With PBEsol, we obtain for Ca5S4Se (I4/mmm) an average volume per atom of 23.0 Å^3/atom. Calculations on zincblende BeO ((001)-plane biaxial strain: -3%) with r2SCAN yield an average volume per atom of 6.6 Å^3/atom. In experiments on unstrained BeO (P63mc), the volume is 6.90 Å³/atom (diffraction). Calculations on LaAsO4 (I41/a) with vdW-DF-cx yield an average volume per atom of 13.3 Å^3/atom. With PBEsol, we obtain for BaCa$_{2}$CuSr (P4/mmm, tetragonal) an average volume per atom of 40.0 Å^3/atom. Calculations on WTe2 (R3m) (+1.5% biaxial strain in the (0001) plane) with LDA yield an average volume per atom of 24.6 Å^3/atom. Calculations on GeSi$_{3}$TaW (Amm2, orthorhombic) with HSE06 yield an average volume per atom of 14.3 Å^3/atom. With MACE-MPA-0 (machine-learned potential), we obtain for half-Heusler ScPtSb (F-43m) an average volume per atom of 21.6 Å^3/atom. Calculations on Mg$_{2}$PtSi$_{2}$ (P4/mbm, tetragonal) with r2SCAN+SOC yield an average volume per atom of 16.7 Å^3/atom. With MACE-MPA-0 (machine-learned potential), we obtain for LuNb$_{2}$O$_{8}$Sc (I$\bar{4}$m2, tetragonal) an average volume per atom of 13.9 Å^3/atom. With GFN1-xTB (tight binding), we obtain for Ag$_{4}$Br$_{5}$Na (I4/mmm, tetragonal) ((001)-plane biaxial strain: +0.8%) an average volume per atom of 25.1 Å^3/atom. With HSE06, we obtain for Co$_{2}$HfSi$_{2}$ (I4/mmm, tetragonal) ((100)-plane biaxial strain: +1.5%) an average volume per atom of 13.2 Å^3/atom. With LDA, we obtain for HfIn$_{3}$N$_{4}$ (Pm$\bar{3}$m, cubic) an average volume per atom of 12.5 Å^3/atom.